DFT results

compound & symmetry & theory & remark & result & measured \\
\hline
orthorhombic UWB4 & Pbam & DFT (r2SCAN) & the magnetic order is undecided & maximum local moment m_max 1.58 Bohr magnetons; net magnetization 0.35 T; spin polarization ratio at the Fermi energy (absolute value) 20 % & - \\
Cs7Mn2F11 & Cmmm & r2SCAN+U & - & maximum local moment m_max 4.24 Bohr magnetons; net magnetization 0.00 T; energy of the lowest non-ferromagnetic order relative to the ferromagnetic state -15.8 meV per magnetic atom & - \\
CsNiCl3 & P63/mmc & r2SCAN+U+rVV10 & - & maximum local moment m_max 1.67 Bohr magnetons; net magnetization 0.00 T; energy of the lowest non-ferromagnetic order relative to the ferromagnetic state -4 meV per magnetic atom & ordered moment = 1 μB (hexagonal, for Ni, 1.6 K) \\
Mn6PdAu2 & I4/mmm & DFT (r2SCAN) & - & maximum local moment m_max 4.11 Bohr magnetons; net magnetization 0.00 T; spin polarization ratio at the Fermi energy (absolute value) 0.0 %; energy of the lowest non-ferromagnetic order relative to the ferromagnetic state -185 meV per magnetic atom & - \\
orthorhombic Gd2CuAuGe2 & Pmc2_1 & DFT (r2SCAN) & - & maximum local moment m_max 7.07 Bohr magnetons; net magnetization 0.00 T; spin polarization ratio at the Fermi energy (absolute value) 30 %; energy of the lowest non-ferromagnetic order relative to the ferromagnetic state -3 meV per magnetic atom & - \\
Sr2FeO3Br & I4mm & r2SCAN+U+rVV10 & - & maximum local moment m_max 3.69 Bohr magnetons; net magnetization 0.00 T; energy of the lowest non-ferromagnetic order relative to the ferromagnetic state -187 meV per magnetic atom & - \\
tetragonal Ti5Sn2Si & I4/mcm & DFT (r2SCAN) & - & maximum local moment m_max 0.32 Bohr magnetons; net magnetization 0.00 T; spin polarization ratio at the Fermi energy (absolute value) 0.0 %; energy of the lowest non-ferromagnetic order relative to the ferromagnetic state -4 meV per magnetic atom & - \\
tetragonal Sr4FeAlO8 & P4/mmm & DFT (r2SCAN) & - & maximum local moment m_max 2.84 Bohr magnetons; net magnetization 0.27 T; spin polarization ratio at the Fermi energy (absolute value) 83 %; energy of the lowest non-ferromagnetic order relative to the ferromagnetic state 22.9 meV per magnetic atom & - \\
tetragonal AgBiFe2O5 & P4/mmm & r2SCAN+rVV10 & - & maximum local moment m_max 3.56 Bohr magnetons; net magnetization 0.00 T; energy of the lowest non-ferromagnetic order relative to the ferromagnetic state -400.8 meV per magnetic atom & - \\
Fe2SiO4F & C2/c & r2SCAN+U & - & maximum local moment m_max 3.91 Bohr magnetons; net magnetization 0.00 T; energy of the lowest non-ferromagnetic order relative to the ferromagnetic state -17 meV per magnetic atom & - \\
EuSiF6 & R-3 & DFT (r2SCAN) & the magnetic order is undecided & maximum local moment m_max 6.80 Bohr magnetons; net magnetization 0.75 T; energy of the lowest non-ferromagnetic order relative to the ferromagnetic state 0.0 meV per magnetic atom & - \\
CoV2O6 & P21/c & DFT (r2SCAN) & - & maximum local moment m_max 2.42 Bohr magnetons; net magnetization 0.00 T; energy of the lowest non-ferromagnetic order relative to the ferromagnetic state -1 meV per magnetic atom & CoV2O6 (C2/m): ordered moment = 4.77 μB (for Co, including a large orbital part, at 4 K, by neutron diffraction, on a powder); CoV2O6 (P-1): saturation moment per atom = 0.3222 μB (powder, in a saturating field, 2 K, magnetisation isotherm) \\
Er7Au2 & C2/c & DFT (r2SCAN) & 4f moments left out; the magnetic order is undecided & maximum local moment m_max 0.28 Bohr magnetons; net magnetization 0.05 T; spin polarization ratio at the Fermi energy (absolute value) 16 % & - \\
cubic Fe11Co3Zn2 & Pm-3m & DFT (r2SCAN) & - & maximum local moment m_max 2.90 Bohr magnetons; net magnetization 2.17 T; spin polarization ratio at the Fermi energy (absolute value) 54 %; energy of the lowest non-ferromagnetic order relative to the ferromagnetic state 205.1 meV per magnetic atom & - \\
tetragonal MnNi2Be2 & P4/mmm & DFT (r2SCAN) & - & maximum local moment m_max 3.44 Bohr magnetons; net magnetization 0.00 T; spin polarization ratio at the Fermi energy (absolute value) 0.0 %; energy of the lowest non-ferromagnetic order relative to the ferromagnetic state -86 meV per magnetic atom & - \\
trigonal sodium hexachloromolybdate(III) & P-31c & DFT-PBE & - & maximum local moment m_max 2.01 Bohr magnetons; net magnetization 0.00 T; energy of the lowest non-ferromagnetic order relative to the ferromagnetic state -2 meV per magnetic atom & - \\
tetragonal LiMnAlAs2 & P-4m2 & DFT (r2SCAN) & - & maximum local moment m_max 3.92 Bohr magnetons; net magnetization 0.00 T; energy of the lowest non-ferromagnetic order relative to the ferromagnetic state -255 meV per magnetic atom & - \\
monoclinic RbInCrF4 & Cm & r2SCAN+U & - & maximum local moment m_max 2.90 Bohr magnetons; net magnetization 0.00 T & - \\
monoclinic CrW3N6 & C2/m & DFT (r2SCAN) & - & maximum local moment m_max 2.39 Bohr magnetons; net magnetization 0.00 T; energy of the lowest non-ferromagnetic order relative to the ferromagnetic state -47 meV per magnetic atom & - \\
tetragonal MnCrI5 & I-4 & r2SCAN+U & - & maximum local moment m_max 4.51 Bohr magnetons; net magnetization 0.37 T; spin polarization ratio at the Fermi energy (absolute value) 100 %; energy of the lowest non-ferromagnetic order relative to the ferromagnetic state 32 meV per magnetic atom & - \\
tetragonal LaFeSn2 & P4/nmm & DFT (r2SCAN) & - & maximum local moment m_max 2.97 Bohr magnetons; net magnetization 0.00 T; spin polarization ratio at the Fermi energy (absolute value) 0.0 %; energy of the lowest non-ferromagnetic order relative to the ferromagnetic state -102 meV per magnetic atom & - \\
PbCuFeS3 & Cc & DFT (r2SCAN) & - & maximum local moment m_max 3.37 Bohr magnetons; net magnetization 0.00 T; energy of the lowest non-ferromagnetic order relative to the ferromagnetic state -282 meV per magnetic atom & - \\
orthorhombic Na2CaGd2O5 & Cmcm & DFT-PBE & - & maximum local moment m_max 6.79 Bohr magnetons; net magnetization 0.00 T; energy of the lowest non-ferromagnetic order relative to the ferromagnetic state -7 meV per magnetic atom & - \\
monoclinic BaCoGeO4 & Cc & r2SCAN+U & - & maximum local moment m_max 2.47 Bohr magnetons; net magnetization 0.00 T; energy of the lowest non-ferromagnetic order relative to the ferromagnetic state -1 meV per magnetic atom & - \\
NaMnO2 & I-42d & DFT (r2SCAN) & - & maximum local moment m_max 3.00 Bohr magnetons; net magnetization 0.00 T; energy of the lowest non-ferromagnetic order relative to the ferromagnetic state -93.9 meV per magnetic atom & NaMnO2 (C2/m): ordered moment = 2.92 μB (for Mn) \\
tetragonal Li2MnAlTe4 & I-4 & DFT-PBE & - & maximum local moment m_max 3.80 Bohr magnetons; net magnetization 0.19 T; spin polarization ratio at the Fermi energy (absolute value) 100 %; energy of the lowest non-ferromagnetic order relative to the ferromagnetic state 52 meV per magnetic atom & - \\
rhombohedral molybdenum trichloride & R-3 & r2SCAN+rVV10 & - & maximum local moment m_max 1.94 Bohr magnetons; net magnetization 0.00 T & - \\
inverse Heusler Mn2CoSi & - & r2SCAN+rVV10 & - & maximum local moment m_max 3.04 Bohr magnetons; net magnetization 0.79 T; spin polarization ratio at the Fermi energy (absolute value) 100 % & - \\
orthorhombic Co5O8 & Cmc2_1 & r2SCAN+U & - & maximum local moment m_max 2.42 Bohr magnetons; net magnetization 0.00 T & - \\
monoclinic Cs2MnI4 & P2_1/m & DFT-PBE & - & maximum local moment m_max 4.27 Bohr magnetons; net magnetization 0.00 T; energy of the lowest non-ferromagnetic order relative to the ferromagnetic state -1 meV per magnetic atom & - \\
rhombohedral Mn2FeSbO6 & R3 & r2SCAN+rVV10 & - & maximum local moment m_max 4.05 Bohr magnetons; net magnetization 0.52 T; energy of the lowest non-ferromagnetic order relative to the ferromagnetic state -184 meV per magnetic atom & Mn2FeSbO6 (ilmenite-type, Fe/Sb disordered, R-3): saturation moment per atom = 0.435 μB (ceramic, 10 K, SQUID magnetometry) \\
hexagonal gadolinium dichloride & P6_3/mmc & r2SCAN+rVV10 & - & maximum local moment m_max 7.30 Bohr magnetons; net magnetization 0.00 T; energy of the lowest non-ferromagnetic order relative to the ferromagnetic state -1.5 meV per magnetic atom & - \\